Simulation summary

NdCoSi3 [I4mm] by PBEsol+SOC => density of states within about 0.2 eV of the Fermi level 1.155 states/eV per atom, largest spin moment on one atom 2.897 μB, largest orbital moment on one atom, in size 1.997 μB
AgCuHgSiSe4 [I-4] by r2SCAN meta-GGA => lowest optical phonon at the zone centre (negative if imaginary) 23.94 cm⁻¹
HfNbCAl [#186] by r2SCAN meta-GGA => density 8.347 g/cm³, mean distance to the nearest neighbour 2.382 Å, lattice constant a 3.169 Å, lattice constant c 14.20 Å, mean distance from the Al site to its 12 nearest neighbours 3.050 Å
Ti2TaCu6 [#191] by PET-MAD-S 1.6 (machine-learned potential) => formation energy -0.05 eV per atom
ordered Rb0.5K2.5P [#156], under biaxial strain of +1.5% in the (0001) plane, other dimensions fixed by Hartree-Fock => lowest optical phonon at the zone centre (negative if imaginary) 46.90 cm⁻¹
Ca4MgZnO6 [#12] by r2SCAN+D3(BJ) (remark: doubtful: it includes the strain energy of another functional's geometry) => formation energy -2.90 eV per atom
3R-WS2, external pressure of 0.5 GPa by PET-OMat-S+D3(BJ) (machine-learned potential) => volume 17.4 Å³ per atom [experimental value: WS2 (R3m) at ambient pressure: volume = 17.74 Å³/atom (diffraction)]
chalcopyrite CuGaTe2 [I-42d] by DFT (PBEsol) => shear modulus (Hill average) 26.59 GPa, Young's modulus (Hill average) 68.88 GPa, elastic constant C11 79.34 GPa, elastic constant C12 45.03 GPa, elastic constant C13 44.57 GPa, elastic constant C33 78.40 GPa [experimental value: Young's modulus = 60.4 GPa (chalcopyrite, ultrasound)]
CSi3 [#187], (0001) plane strained biaxially by +0.75% by DFT (PBEsol) => lowest optical phonon at the zone centre (negative if imaginary) 70.67 cm⁻¹
Ru3Pt2Ni [#123], (100) plane strained biaxially by -0.75% by WC => density of states within about 0.2 eV of the Fermi level 1.291 states/eV per atom
Mo4ZnC2P [#187] by optB86b-vdW => volume 12.9 Å³ per atom
MgGaPd2 [Fm-3m] by DFT (PBEsol) => density of states within about 0.2 eV of the Fermi level 0.394 states/eV per atom, mean Fermi velocity 8.663 10⁵ m/s, Drude plasma energy (mean over directions) 7.625 eV, resistivity times mean free path, ρλ (mean over directions) 7.887 10⁻¹⁶ Ω m²
Ni3AgN [Pm-3m] by PBEsol+DMFT => calculated band gap 0.00 eV
BSi2As [#122], (100) plane strained biaxially by -0.5% by Hartree-Fock => energy relative to the unstrained cell 0.711 meV/atom, mean in-plane stress, positive in tension -1.368 GPa
Cd3PI3 [#6] by WC => formation energy -0.52 eV per atom
YSH [#187], (11-20) plane strained biaxially by +1.6% by PBEsol on HSE06 bands with spin–orbit coupling => electron mobility at 300 K (mean over directions) 220.2 cm²/(V s), electron mobility at 300 K (in the strained plane, on average) 196.9 cm²/(V s), electron mobility at 300 K (normal to the strained plane) 267.0 cm²/(V s), hole mobility at 300 K (mean over directions) 254.8 cm²/(V s), hole mobility at 300 K (in the strained plane, on average) 218.3 cm²/(V s), hole mobility at 300 K (normal to the strained plane) 327.9 cm²/(V s)
In5Ga2Sb7 [I-4m2] by HSE06 hybrid DFT (remark: doubtful: it includes the strain energy of another functional's geometry) => formation energy -0.22 eV per atom
CdCN2 [#166], uniaxially strained by +1.5% along [1-100] by HSE06@PBE => calculated smallest direct gap 3.545 eV
In3AlSb2As2 [#5] by HSE06 hybrid DFT => calculated band gap 0.76 eV
C2F4S2 [P21/c] by evGW0@r2SCAN => calculated smallest direct gap 6.689 eV
CaPdRhP2 [#119] by r2SCAN meta-GGA => resistivity times mean free path, ρλ (along c) 10.44 10⁻¹⁶ Ω m²
InGa3Sb2As2 [#25] by HSE06 hybrid DFT (remark: doubtful) => calculated band gap 0.28 eV
Lu2BiAsO8 [#5] by r2SCAN meta-GGA => lowest optical phonon at the zone centre (negative if imaginary) 69.04 cm⁻¹, mean electronic relative permittivity 4.624, long-wavelength refractive index (mean over directions) 2.150
α-AgGaO2 [R-3m], +3% uniaxial strain along [1-100], other dimensions held by DFT (PBEsol) => mean distance to the nearest neighbour 2.025 Å, shortest distance from Ga to its first shell of neighbours 2.003 Å, longest distance from Ga to its first shell of neighbours 2.040 Å
LuOs2Si2 [#139] by r2SCAN meta-GGA => density of states within about 0.4 eV of the Fermi level 0.512 states/eV per atom, highest zone-centre vibration of the computed cell 445.7 cm⁻¹
WRu3N4 [#156] by optB88-vdW => calculated band gap 0.00 eV
Cs2ZrF6 [#164] by r2SCAN meta-GGA => lowest optical phonon at the zone centre (negative if imaginary) 56.69 cm⁻¹, mean electronic relative permittivity 2.254, long-wavelength refractive index (mean over directions) 1.501, birefringence (extraordinary less ordinary index) -0.025
CoNi7 [Fm-3m], on the lattice of CoIr7 by PBEsol+SOC => net magnetic moment 0.87 μB per atom
BiGaAlAs3 [#20] by HSE06 hybrid DFT => density of states within about 0.4 eV of the Fermi level 0.113 states/eV per atom
orthorhombic ZnSiN2 [#33], under +5.4% shear between [001] and [100] by r2SCAN+D3(BJ)-ATM => static dielectric constant 9.3
ordered InP0.8As0.2 [#119] by PET-OMAD-S (machine-learned potential) => volume 26.0 Å³ per atom
Pb3SnS4 [#166], (0001) plane strained biaxially by +2.4% by DFT (PBEsol) (remark: without LO-TO splitting) => highest zone-center phonon frequency 225 cm⁻¹